Computed values

In the lab, Co3 O4 (cubic, Fd-3m) shows a cohesive energy of 4.6535 eV per atom (0 K). In the lab, Co3 O4 (phase not stated) shows a density of 6.11 g/cm³ (cubic crystals). We ran r2SCAN+rVV10 on Co3 O4 (P2/m, #10) and found that its theoretical density is 6.13 g/cm³, its energy above the convex hull of competing phases is 174 meV per atom and its cohesion energy is 5.00 eV/atom.
We ran r2SCAN+U on Co1 Cr1 Fe2 O6 (R3, #146) and found that its min(E_non-FM) − EFM is -96 meV per magnetic atom.
We ran r²SCAN on La2Si2Te (R-3m) and found that its ΔEf is -1.21 eV/atom.
We ran r²SCAN on As1 Gd1 O1 Zn1 (P4/nmm, #129) and found that its theoretical density is 7.42 g/cm³, its energy above the convex hull of competing phases is -59 meV per atom and its cohesion energy is 4.80 eV/atom.
We ran an optimally tuned hybrid (PBE-based) on Ba1 Bi2 Mg2 (P-3m1, #164) and found that its tuned fraction of short-range exact exchange is 35.4 % and its mean-square spread of the Wannier orbital chosen for optimal tuning is 3.97 Å².
Experiment gives Eu2 S4 Sn1 (orthorhombic) a density of 4.77 g/cm³ (calculated from X-ray doubled cell). When Eu2 S4 Sn1 (Ama2, #40) is calculated with GGA-PBE, the theoretical density is 4.96 g/cm³, the energy above the convex hull of competing phases is 81 meV per atom and the cohesion energy is 4.13 eV/atom.
We ran r2SCAN+rVV10 on Br2 Pb3 S2 (R-3m, #166) and found that its average volume per atom is 29.8 A^3/atom.
When Au1 Fe1 Pd2 (P4/mmm, #123) is calculated with r²SCAN, the average volume per atom is 15.0 A^3/atom.
We ran r2SCAN+rVV10 on Cl7 Ga1 Pb2 (P31m, #157) and found that its magnetic moment per atom is 0.00 μB per atom.
When K5NaP2 (P3m1) is calculated with HSE06, the calculated energy band gap is 0.82 eV.
We ran r2SCAN, of the electrons alone, at long wavelengths on Cs1 Cu3 Se2 (P-3m1, #164) and found that its refraction index is 2.247 and its birefringence magnitude is 0.448.
When Mn1 Ni6 V1 (Fm-3m, #225) is calculated with r2SCAN+rVV10, the average volume per atom is 10.9 A^3/atom.
In the lab, Li3N (P6/mmm) shows a volume of 11.36 Å³/atom (diffraction). We ran HSE06 on beta-Li3N (P63/mmc) and found that its average volume per atom is 8.3 A^3/atom.
As measured, Cl2 Cr1 (Pnnm) has a density of 2.93 g/cm³ and a cohesive energy of 3.58 eV per atom (heats of formation). When Cl2 Cr1 (Cc, #9) is calculated with r²SCAN, the theoretical density is 2.92 g/cm³, the energy above the convex hull of competing phases is 19 meV per atom and the cohesion energy is 3.41 eV/atom.
We ran r2SCAN+rVV10 on Cl3 Eu1 Tl1 (R-3c, #167) and found that its magnetic moment per atom is 1.40 μB per atom.
We ran r²SCAN on Gd2 Ge2 Ru1 (C2/m, #12) and found that its bulk modulus B0 is 96 GPa.